DFT results

Q: What does PBEsol give for barium copper oxide (BaCuO2) (space group Cmcm)?
A: The formation enthalpy is -1.67 eV per atom.

Experimentally, TaC (phase not stated) has a formation enthalpy of -144.1 kJ/mol (single crystal, 298.15 K, extrapolated to x = 1 from TaC_x data, oxygen bomb calorimetry).
Q: What does optB86b-vdW give for TaC (space group P-62m)?
A: The formation enthalpy is -0.17 eV per atom.

In the lab, TiS2 (P-3m1) shows a formation enthalpy of -407 kJ/mol (powder, thermochemical tables of Kubaschewski et al.).
Task: estimate the HSE06 result for cubic TiS2 (space group Fd-3m).
Answer: formation enthalpy -1.45 eV per atom

Task: estimate the r2SCAN result for Cs3TeO4F (space group P-43m).
Answer: formation enthalpy -1.82 eV per atom

Q: What does HSE06 give for RuNiGaAl intermetallic (space group Pmmm)?
A: The formation enthalpy is -0.72 eV per atom.

Task: estimate the r2SCAN+rVV10 result for Na2PbGeSe4 (space group Cm).
Answer: formation enthalpy -0.82 eV per atom

Task: estimate the PET-OMat-S (machine-learned potential) result for calcium iridium silver carbide (Ca2IrAgC) (space group P4/mmm).
Answer: formation enthalpy -0.32 eV per atom

Task: estimate the r2SCAN result for RuAu3 intermetallic (space group Pm-3m).
Answer: formation enthalpy 0.46 eV per atom

Task: estimate the MACE-MPA-0 (machine-learned potential) result for barium mercury oxide (BaHgO2) (space group P6_3/mmc).
Answer: formation enthalpy -1.74 eV per atom

Q: What does MACE-MPA-0 (machine-learned potential) give for NbRu2In (space group Fm-3m)?
A: The formation enthalpy is -0.26 eV per atom.

Q: What does r2SCAN+rVV10 give for TiMnNiAl intermetallic (space group F-43m) (remark: doubtful: it includes the strain energy of another functional's geometry)?
A: The formation enthalpy is -0.41 eV per atom.

Q: What does SevenNet-0 (machine-learned potential) give for YMgAl (space group P-62m)?
A: The formation enthalpy is -0.20 eV per atom.

Q: What does HSE06 give for Sr2Li2SiGe (space group P4mm)?
A: The formation enthalpy is -0.33 eV per atom.

Q: What does r2SCAN give for magnesium indium titanium oxide (MgIn2TiO6) (space group R3)?
A: The formation enthalpy is -2.49 eV per atom.

Q: What does PET-OMat-S (machine-learned potential) give for cadmium zinc mercury telluride (Cd2ZnHgTe4) (space group Pm)?
A: The formation enthalpy is -0.38 eV per atom.

Task: estimate the PBEsol result for indium arsenide (In3As2) (space group P-3m1).
Answer: formation enthalpy -0.01 eV per atom